First-principles data

| Crystal | Symmetry | Case | measured | Functional | Result |
|---|---|---|---|---|---|
| B3 TiC | - | - | TiC (Fm-3m): volume = 10.13 Å³/atom (diffraction) | PET-OMat-S (machine-learned potential) | mean atomic volume 13.3 Å3/atom |
| BN | P-6m2 | - | - | LDA | softest optical mode frequency at q = 0 (negative if unstable) 52.60 cm⁻¹ |
| MgS | P63mc | - | MgS (Fm-3m): volume = 17.61 Å³/atom (diffraction) | LDA | mean atomic volume 22.4 Å3/atom |
| Mn2TiSnO6 | R3 | on the lattice of Mn2ZrSnO6 | - | r²SCAN | net magnetic moment μ 0.00 μ_B/atom |